Calculated properties

Q: What does OFR2 give for As4Fe5 (I4/m)?
A: The magnetic moment per atom is 0.00 μB/atom.

Task: estimate the r2SCAN result for tetragonal strontium nickel tungstate.
Answer: V/N 12.2 Å^3/atom
In experiments on it, the volume is 12.22 Å³/atom (diffraction).

Q: What does r2SCAN give for Ti9Cd2Tl2Al2C5 (R3m)?
A: The shear modulus G is 83 GPa and the tensile modulus is 205 GPa.

Task: estimate the r2SCAN result for Hf4Ge2N3 (P-3m1).
Answer: crystal density 11.91 g/cm³, signed distance to the hull of all other phases (positive above) 159 meV per atom, cohesive energy 6.57 eV per atom and DOS at EF 0.25 per eV per atom

Q: What does r2SCAN+rVV10 give for ZnInSnN3 (Cc)?
A: The shear modulus G is 63 GPa and the tensile modulus is 166 GPa.

Q: What does RPBE give for the (001) surface of Cu2SiTe3 (I-4m2) (slab: large)?
A: The ΔE_H (RPBE) is -0.08 eV, the ΔE_S (RPBE) is 0.10 eV and the hydrogen adsorption energy minus sulfur adsorption energy calculated with the RPBE functional is -0.18 eV.

Q: What does HSE06 give for LiScIrSb (F-43m)?
A: The computed Eg (direct) is 1.67 eV, the computed Eg^SOC is 1.51 eV, the crystal density is 9.32 g/cm³ and the signed distance to the hull of all other phases (positive above) is -9 meV per atom.

Task: estimate the r2SCAN result for a neutral vacant oxygen site in NiO3Sc (P2_1/c).
Answer: vacancy-induced change in total magnetic moment 0.00 Bohr magnetons